According to DFT-PBEsol, BaSrZnSb2 (space group Cmc21) has a volume of 33 Å³ per atom. According to AM05, GaAlCO (space group Pmm2) has a volume of 12 Å³ per atom. At the vdW-DF3-opt2 level, RhCo2Y2Ge (space group C2/m) shows a volume of 16 Å³ per atom. According to DFT (r2SCAN), TeS (space group P1) (remark: doubtful: it relaxed to a cell whose proportions differ from the given one's by over 8%) has a volume of 30 Å³ per atom. At the DFT-PBEsol level, CaGeN (space group P4/nmm) shows a volume of 16 Å³ per atom. According to DFT-PBEsol, HgPb4S3Se2 (space group I4mm) has a volume of 26 Å³ per atom. According to DFT (r2SCAN), Y3MgO (space group Pmmm) has a volume of 23 Å³ per atom. When H3BOF4 (P-1) at ambient pressure is measured, the volume is 9.84 Å³/atom (diffraction). At the r2SCAN+D3(BJ) level, H3BOF4 (space group P-1) (at 6 GPa) shows a volume of 7 Å³ per atom. At the hybrid DFT (HSE06) level, MoP2 (space group C2/m) shows a volume of 14 Å³ per atom. At the DFT (LDA) level, Ti2SnSe6 (space group C2/m) shows a volume of 22 Å³ per atom. At the HSEsol level, SbAsP6 (space group R3) shows a volume of 21 Å³ per atom. According to hybrid DFT (HSE06), Ag2ZnPbTe4 (space group I-42m) (at 3 GPa) has a volume of 31 Å³ per atom. At the PET-OMat-S (machine-learned potential) level, NiCrV4 (space group P4/mmm) shows a volume of 13 Å³ per atom. At the DFT (LDA) level, Si2STeSe2 (space group Cm) (remark: doubtful: it relaxed to a cell whose proportions differ from the given one's by over 8%) shows a volume of 27 Å³ per atom. At the DFT-PBEsol level, ZnSiN2 (space group R-3m) (+0.5% uniaxial strain along [11-20]) shows a volume of 9 Å³ per atom. At the PET-OMAD-S+D3(BJ) (machine-learned potential) level, HgZnMgO3 (space group P2/m) shows a volume of 12 Å³ per atom. According to Tersoff (force field), wurtzite SiGe has a volume of 21 Å³ per atom. According to rVV10, ReTiSSe3 (space group P3m1) has a volume of 21 Å³ per atom. At the DFT-PBEsol level, Al2BN2P (space group Imm2) shows a volume of 11 Å³ per atom. According to hybrid DFT (HSE06), Zn2MgGe3 (space group Cmmm) has a volume of 18 Å³ per atom. At the rVV10 level, ZnIr2Hf (space group Fm-3m) shows a volume of 16 Å³ per atom. According to BEEF-vdW, B3N2P (space group P3m1) has a volume of 8 Å³ per atom. When PdZr2 (I4/mmm) is measured, the volume is 19.87 Å³/atom (diffraction). According to hybrid DFT (HSE06), MoSi2-type PdZr2 has a volume of 20 Å³ per atom. According to DFT-PBEsol, Ga4HgZnAg2La2 (space group C222) has a volume of 20 Å³ per atom. At the hybrid DFT (HSE06) level, AgCu3Cl4 (space group I-42m) (-1.6% biaxial strain in the (001) plane) shows a volume of 22 Å³ per atom. At the MACE-MPA-0+D3(BJ) (machine-learned potential) level, Ba2Sb2O5 (space group P21/c) shows a volume of 18 Å³ per atom. According to AM05, CuSr2Ba2 (space group P4/mmm) has a volume of 44 Å³ per atom. According to PET-OMat-S (machine-learned potential), AlGa3As3N (space group Pmm2) has a volume of 20 Å³ per atom. Experimentally, unstrained ZrS (P4/nmm) has a volume of 19.88 Å³/atom (diffraction). At the DFT-PBEsol level, ZrS (space group P4/nmm) (+2% biaxial strain in the (001) plane) shows a volume of 18 Å³ per atom. According to SevenNet-l3i5 (machine-learned potential), CsRbPdCl4 (space group Pmmm) has a volume of 37 Å³ per atom. According to DFT (r2SCAN), Ca2SnSe3 (space group P-3m1) has a volume of 27 Å³ per atom. At the PET-MAD-S 1.6 (machine-learned potential) level, Ba2Cu2STeSe (space group Cm) (+2% biaxial strain in the (001) plane) shows a volume of 27 Å³ per atom.